{"formula": "trigonal intermetallic Sc2CuGa3", "sg": "#156", "case": "constrained to the Sc2AuGa3 lattice", "xc": "GGA-PBEsol", "density of states within about 0.2 eV of the Fermi level [states/eV per atom]": 0.271, "Drude plasma energy (mean over directions) [eV]": 2.520, "Drude plasma energy (in the basal plane) [eV]": 2.847, "Drude plasma energy (along c) [eV]": 1.687, "resistivity times mean free path, ρλ (mean over directions) [10⁻¹⁶ Ω m²]": 35.96, "resistivity times mean free path, ρλ (in the basal plane) [10⁻¹⁶ Ω m²]": 28.76}
{"formula": "ZnSiAs2", "sg": "R3m", "case": "+2% biaxial strain in the (11-20) plane, other dimensions held", "xc": "SG4", "density of states within about 0.2 eV of the Fermi level [states/eV per atom]": 0.160, "mean Fermi velocity [10⁵ m/s]": 4.326, "energy relative to the unstrained cell [meV/atom]": 8.026, "mean in-plane stress, positive in tension [GPa]": 2.897}
{"formula": "C11b Cr2Al", "sg": "I4/mmm", "case": "-1.6% biaxial strain in the (110) plane", "xc": "HISS", "density of states within about 0.2 eV of the Fermi level [states/eV per atom]": 0.387, "mean Fermi velocity [10⁵ m/s]": 5.545, "energy relative to the unstrained cell [meV/atom]": 9.121, "mean in-plane stress, positive in tension [GPa]": -7.693}
{"formula": "tetragonal molybdenum iron scandium nitride MoFe2ScN", "sg": "#123", "case": "constrained to the MoFe2GaN lattice", "xc": "mBEEF", "density of states within about 0.2 eV of the Fermi level [states/eV per atom]": 0.479, "spin polarisation near the Fermi level [%]": -69.88, "largest spin moment on one atom [μB]": 2.141}
{"formula": "orthorhombic ZrSiSb2", "sg": "#38", "xc": "r²SCAN", "remark": "doubtful", "density of states within about 0.2 eV of the Fermi level [states/eV per atom]": 0.108, "Drude plasma energy (mean over directions) [eV]": 2.408}
{"formula": "tetragonal intermetallic BaZnAl3", "sg": "#107", "xc": "DFT-LDA", "density of states within about 0.2 eV of the Fermi level [states/eV per atom]": 0.335}
{"formula": "Ir2RhPt", "sg": "I-4m2", "xc": "SCAN", "density of states within about 0.2 eV of the Fermi level [states/eV per atom]": 0.950, "mean Fermi velocity [10⁵ m/s]": 5.056}
{"formula": "B3AlP3As", "sg": "Amm2", "case": "at 4.5 GPa", "xc": "WC", "density of states within about 0.2 eV of the Fermi level [states/eV per atom]": 0.076}
{"formula": "cubic intermetallic ScPt2Pb", "sg": "#225", "xc": "r²SCAN+rVV10", "density of states within about 0.2 eV of the Fermi level [states/eV per atom]": 0.472, "mean Fermi velocity [10⁵ m/s]": 7.341}
{"formula": "tetragonal CdSiAs2 (cadmium silicon arsenide)", "sg": "#115", "xc": "LAK", "density of states within about 0.2 eV of the Fermi level [states/eV per atom]": 0.052}
{"formula": "trigonal Zr2NbC2N", "sg": "#164", "xc": "r²SCAN", "density of states within about 0.2 eV of the Fermi level [states/eV per atom]": 0.233, "Drude plasma energy (mean over directions) [eV]": 4.872, "Drude plasma energy (in the basal plane) [eV]": 5.462, "Drude plasma energy (along c) [eV]": 3.395, "resistivity times mean free path, ρλ (mean over directions) [10⁻¹⁶ Ω m²]": 15.27, "resistivity times mean free path, ρλ (in the basal plane) [10⁻¹⁶ Ω m²]": 12.54}
{"formula": "tetragonal intermetallic Co2NiAl3", "sg": "#123", "xc": "AM05", "density of states within about 0.2 eV of the Fermi level [states/eV per atom]": 0.580}
{"formula": "orthorhombic intermetallic Hf2Sn", "sg": "#65", "case": "ε_biax = +2% in the (100) plane", "xc": "DFT-LDA", "density of states within about 0.2 eV of the Fermi level [states/eV per atom]": 0.746, "energy relative to the unstrained cell [meV/atom]": 7.153, "mean in-plane stress, positive in tension [GPa]": 2.546}
{"formula": "trigonal V2SiMoC4", "sg": "#156", "case": "-1.5% (0001) biaxial strain, out-of-plane dimension fixed", "xc": "HSE", "density of states within about 0.2 eV of the Fermi level [states/eV per atom]": 0.302, "energy relative to the unstrained cell [meV/atom]": 8.116, "mean in-plane stress, positive in tension [GPa]": -7.876}
{"formula": "tetragonal intermetallic AuCu5Sn2", "sg": "#139", "xc": "WC", "density of states within about 0.2 eV of the Fermi level [states/eV per atom]": 0.315}
{"formula": "tetragonal zirconium platinum germanide ZrPtGe2", "sg": "#129", "xc": "HSE", "density of states within about 0.2 eV of the Fermi level [states/eV per atom]": 0.409}
{"formula": "monoclinic CSi2Ge2", "sg": "#8", "xc": "GGA-PBEsol", "density of states within about 0.2 eV of the Fermi level [states/eV per atom]": 0.075}
{"formula": "tetragonal intermetallic Sc4PdAg3", "sg": "#123", "xc": "HSE", "density of states within about 0.2 eV of the Fermi level [states/eV per atom]": 0.632}
{"formula": "TiCuZnAl", "sg": "F-43m", "case": "on the lattice of TiPdZnAl", "xc": "OFR2", "density of states within about 0.2 eV of the Fermi level [states/eV per atom]": 0.507, "mean Fermi velocity [10⁵ m/s]": 3.525}
{"formula": "trigonal platinum lead bismuth oxide PtPbBiO6", "sg": "#149", "xc": "optB88-vdW", "density of states within about 0.2 eV of the Fermi level [states/eV per atom]": 0.374}
{"formula": "tetragonal GeSiCSn", "sg": "#115", "xc": "HSE", "density of states within about 0.2 eV of the Fermi level [states/eV per atom]": 0.105}
{"formula": "tetragonal intermetallic LaIr2In2", "sg": "#139", "xc": "HSE", "density of states within about 0.2 eV of the Fermi level [states/eV per atom]": 0.434}
{"formula": "InSH", "sg": "P-6m2", "case": "on the lattice of LaSH", "xc": "rSCAN", "density of states within about 0.2 eV of the Fermi level [states/eV per atom]": 0.437, "mean Fermi velocity [10⁵ m/s]": 4.526}
{"formula": "monoclinic intermetallic AuAgSn4", "sg": "#10", "xc": "optB86b-vdW", "density of states within about 0.2 eV of the Fermi level [states/eV per atom]": 0.448}
{"formula": "tetragonal intermetallic SrLa2Ag", "sg": "#99", "xc": "r²SCAN", "density of states within about 0.2 eV of the Fermi level [states/eV per atom]": 1.163, "Drude plasma energy (mean over directions) [eV]": 2.887, "Drude plasma energy (in the basal plane) [eV]": 2.958, "Drude plasma energy (along c) [eV]": 2.739, "resistivity times mean free path, ρλ (mean over directions) [10⁻¹⁶ Ω m²]": 20.57, "resistivity times mean free path, ρλ (in the basal plane) [10⁻¹⁶ Ω m²]": 19.02}
{"formula": "orthorhombic Al4N3Sb", "sg": "#25", "xc": "vdW-DF3-opt2", "density of states within about 0.2 eV of the Fermi level [states/eV per atom]": 0.129}
{"formula": "tetragonal intermetallic TaV4Mo3", "sg": "#123", "xc": "HSE", "density of states within about 0.2 eV of the Fermi level [states/eV per atom]": 0.911}
{"formula": "hexagonal strontium silicide Sr3Si5", "sg": "#189", "xc": "GGA-PBEsol", "density of states within about 0.2 eV of the Fermi level [states/eV per atom]": 0.380, "shear modulus (Hill average) [GPa]": 36.75, "Young's modulus (Hill average) [GPa]": 88.27, "elastic constant C11 [GPa]": 102.0, "elastic constant C12 [GPa]": 22.28, "elastic constant C13 [GPa]": 27.58}
{"formula": "Fe3Ge", "sg": "Pm-3m", "case": "-2% uniaxial strain along [111]", "xc": "r²SCAN", "density of states within about 0.2 eV of the Fermi level [states/eV per atom]": 0.397, "mean Fermi velocity [10⁵ m/s]": 5.208, "spin polarisation near the Fermi level [%]": 9.70, "largest spin moment on one atom [μB]": 2.729, "energy relative to the unstrained cell [meV/atom]": 4.601, "uniaxial stress, positive in tension [GPa]": -5.820, "lab value": "unstrained Fe3Ge (Pm-3m): ordered moment 2.2 μB (for Fe, magnetization and Mossbauer spectroscopy)"}
{"formula": "tetragonal intermetallic CoIn2", "sg": "#123", "xc": "GGA-PBEsol", "density of states within about 0.2 eV of the Fermi level [states/eV per atom]": 0.672, "mean Fermi velocity [10⁵ m/s]": 4.853, "shear modulus (Hill average) [GPa]": 52.87, "Young's modulus (Hill average) [GPa]": 135.5, "elastic constant C11 [GPa]": 184.9, "elastic constant C12 [GPa]": 41.91}
{"formula": "cubic intermetallic NiCu", "sg": "#221", "case": "constrained to the PdCu lattice", "xc": "PBEsol+SOC", "density of states within about 0.2 eV of the Fermi level [states/eV per atom]": 1.715, "largest spin moment on one atom [μB]": 0.275, "largest orbital moment on one atom, in size [μB]": 0.047}
{"formula": "hcp aluminum", "case": "uniaxial ε_[0001] = +1.6%, ε⊥ = 0", "xc": "GGA-PBEsol", "density of states within about 0.2 eV of the Fermi level [states/eV per atom]": 0.414, "mean Fermi velocity [10⁵ m/s]": 15.18, "uniaxial stress, positive in tension [GPa]": 1.800}